## Pb6Se5Te (#164), (10-10) slab, thickness t = 11.3 Å
DFT (PBEsol) results
EA: 4.2 eV

## NiCrGe (#63), neutral Ge-on-Cr antisite, 24-atom host supercell, chemical potentials taken from the elemental phases
DFT (PBEsol) results
formation energy: 1.0 eV

## Pb5SSe3Te (Cm), (010) surface, 6.5 Å film
HISS results
calculated energy band gap: 1.3 eV

## Ta5Ga2C3 (R-3m), Si substituting for Ga, 1 in 8
DFT (r2SCAN) results
cell parameter a: 3.103 Å
cell length c: 48.48 Å
average distance from the impurity site to the 12 nearest atoms: 2.931 Å
relative change in volume per atom: -0.376 %

## NiZrHf2 (#62)
DFT (PBEsol) results
density of states N(E) averaged over approximately E_F ± 0.4 eV: 1.044 states/eV per atom

## Mg4Nb2O9 (P-3c1)
MACE-MPA-0 (machine-learned potential) results
cell volume per atom: 11 Å3/atom
experimental value: volume = 10.79 Å³/atom (diffraction)

## Bi4ScSbTe9 (#8)
rVV10 results
cell volume per atom: 35 Å3/atom

## CuZrLa (#63)
r2SCAN+D3(BJ) results
formation enthalpy: 0.0 eV atom⁻¹

## BiSr4P2 (#122)
hybrid DFT (HSE06) results
formation enthalpy: -1.0 eV atom⁻¹

## Rb2VF2Br4 (I4/mmm)
DFT (r2SCAN) results
directionally averaged hole effective mass (harmonic mean): 4.162 m_e
maximum atom-resolved spin moment: 0.984 μ_B

## Mo6W (#139), Nb-for-Mo substitution (site 3 of 3), 8.33% Nb doping
DFT (r2SCAN) results
cell parameter a: 3.163 Å
cell length c: 22.16 Å
average distance from the impurity site to the 8 nearest atoms: 2.756 Å
relative change in volume per atom: 0.996 %

## Ti2WAl (Fm-3m), neutral W-on-Al antisite, 32-atom cell, from the pure elements
DFT (r2SCAN) results
formation energy: 1.6 eV

## Rb2TeCl2Br4 (I4/m), (101) surface, 12.2 Å film
r2SCAN+D4 results
ionization potential (IP): 6.2 eV

## Ba2SiSe5 (#8)
DFT (PBEsol) results
calculated energy band gap: 0.9 eV

## Ir5TaHf2 (#55)
hybrid DFT (HSE06) results
calculated energy band gap: 0.0 eV

## V8Au (I4/mmm), (110) surface, 6.3 Å film
hybrid DFT (HSE06) results
calculated energy band gap: 0.0 eV